According to BLYP, In2NaBr3 (Immm) has a polycrystalline transverse sound velocity of 1.176 km/s and an elastic-constant Debye temperature TD of 117.7 K.
At the DFT (PBEsol) level, SnAlAgS4 (I-4) (remark: doubtful) shows a harmonic average of the effective mass of holes over crystal directions of 0.471 mₑ.
According to DFT-LDA, BiCdSrNa (F-43m) (remark: without LO-TO splitting) has a highest Γ-point phonon frequency of 144 1/cm.
At the DFT (PBEsol) level, Li2RbOCl (P4/mmm) shows a strong-absorption onset (α = 10 μm⁻¹) of 3.885 eV, a power reflection coefficient at 589 nm of 9.712 %, a n(589 nm) of 1.905, an absorption index k at 589 nm of 0.006, a n(193 nm) of 1.946 and an absorption index k at 193 nm of 0.754.
At the HSE06+D3 level, Al2CaS4 (R-3m) (sheared by +1.5% between the [1-100] and [0001] axes) shows an average distance from each atom to its closest neighbor of 2.287 Å, a shortest bond length from S to its first coordination sphere of 2.145 Å and a largest S–ligand distance in the first coordination shell of 2.357 Å.
According to DFT (PBEsol), AlGa2Hf (I4/mmm) has a resistivity ρ at 300 K of 12.2 μΩ cm.
At the HSE06 hybrid DFT level, Sr2CrNbO6 (C2/m) (+1% uniaxial strain along [010]) (remark: not the ground state) shows a maximum site-projected spin moment of 2.555 μB, an E(ε) − E(0) of 1.007 meV per atom and a σ_uniaxial (tensile > 0) of 2.658 GPa.
According to r2SCAN meta-GGA, rock-salt HfN (Fm-3m) (uniaxial [111] strain of +1.6%, laterally clamped) (remark: doubtful: the differences between the cells may be largely numerical noise or rounding) has a free-carrier plasma energy averaged over all directions of 9.199 eV. Measurements on HfN (Fm-3m) find a plasma energy of 8.01 eV (film, 295 K, Drude-Lorentz fit to published optical spectra).
According to DFT (PBEsol), RuLa2C (Immm) has a bulk modulus B of 46 GPa.
According to PET-OMat-S (machine-learned potential), Al2In3NSb4 (R3m) has a lowest q = 0 optical phonon frequency ν_opt (minus sign if imaginary) of 24.66 1/cm.
At the r2SCAN meta-GGA level, In2PAs (R3m) (biaxial ε∥ = +2%, (0001) plane) shows a lowest q = 0 optical phonon frequency ν_opt (minus sign if imaginary) of 39.56 1/cm.
According to PET-OMAD-S (machine-learned potential), Ti2HfC (Cmmm) has a lowest q = 0 optical phonon frequency ν_opt (minus sign if imaginary) of 143.7 1/cm.
At the r2SCAN meta-GGA level, TiPb2SiO6 (P4/mmm) (remark: doubtful) shows an electron effective mass of 0.65 mₑ.
According to r2SCAN+SOC, IrMoTa2 (Fm-3m) has a DOS within ~0.2 eV of EF of 0.641 states/eV per atom and an avg. Fermi velocity vF of 4.043 10⁵ m/s.
At the DFT (PBEsol) level, Al5P2Sb3 (C2) shows a bulk modulus B of 65 GPa.
According to vdW-DF3-opt2, LaRuSi (P4/nmm) has a DOS within ~0.4 eV of EF of 0.694 states/eV per atom.